DFT results

TiTaAl2 (Pmmm, no. 47) by SevenNet-l3i5 (machine-learned potential) -> bulk elastic modulus 135 GPa
CsNO (Amm2, no. 38) by LDA -> bulk elastic modulus 35 GPa
cubic HfO2 (Fm-3m) by PBEsol -> bulk elastic modulus 272 GPa [experimental value: HfO2 (PbCl2 type, Pnma): bulk modulus = 340 GPa]
GeSi5N8 (R-3m) by GFN1-xTB (tight binding) -> bulk elastic modulus 232 GPa
SnPb2C3 (Imm2, no. 44) by PBEsol -> bulk elastic modulus 108 GPa
3R-WS2 (R3m, no. 160) by optB88-vdW -> bulk elastic modulus 59 GPa [experimental value: WS2 (P63/mmc): bulk modulus = 61 GPa]
Pt7FeNi8 (Fmmm, no. 69) by MACE-MPA-0 (machine-learned potential) -> bulk elastic modulus 222 GPa
ordered Cd0.25Zn0.75S0.75Se0.25 (P3m1, no. 156) by PBEsol -> bulk elastic modulus 69 GPa
AlB5N3As3 (Cm, no. 8) by PET-OMAD-S (machine-learned potential) -> bulk elastic modulus 165 GPa
LiAsSe2 (C2/m, no. 12), C2/m before relaxation by PBE+D3 -> bulk elastic modulus 28 GPa
Cd3Zn3S4Se2 (P3m1, no. 156) by PET-MAD-S 1.6 (machine-learned potential) -> bulk elastic modulus 61 GPa
Al3PAs2 (P3m1, no. 156) by PBE -> bulk elastic modulus 72 GPa
HfPdAl (F-43m) by PBEsol -> bulk elastic modulus 130 GPa
ordered CdS0.25Se0.5Te0.25 (P3m1, no. 156) by PET-OMAD-S (machine-learned potential) -> bulk elastic modulus 49 GPa
YInB2N4 (P2/m, no. 10) by PET-MAD-S 1.6 (machine-learned potential) -> bulk elastic modulus 124 GPa
CuAl2 (Fm-3m), on the lattice of PtAl2 by PET-MAD-S 1.6 (machine-learned potential) -> bulk elastic modulus 77 GPa [experimental value: unstrained CuAl2 (I4/mcm): bulk modulus = 117 GPa (powder, equation of state fit)]
marcasite-type OsAs2 by r²SCAN -> bulk elastic modulus 182 GPa
CdHgSTe (Pmm2) by PBE+D4 -> bulk elastic modulus 47 GPa
ordered Mg0.25Cd0.5Hg0.25S (P3m1, no. 156) by PET-OMat-S (machine-learned potential) -> bulk elastic modulus 53 GPa
ordered Nb0.5Ta0.5 (Pm-3m, no. 221) by PBEsol -> bulk elastic modulus 196 GPa
ZnSnO2 (I4mm) by SevenNet-0+D3(BJ) (machine-learned potential) -> bulk elastic modulus 85 GPa
rock-salt CdSe by PBEsol -> bulk elastic modulus 71 GPa [experimental value: bulk modulus = 74 GPa (6-coordinate, high-pressure phase)]
W3ReO12 (P4/mmm, no. 123) by SevenNet-l3i5 (machine-learned potential) -> bulk elastic modulus 225 GPa
ordered In0.5Ga0.5Se (R3m, no. 160) by rev-vdW-DF2 -> bulk elastic modulus 27 GPa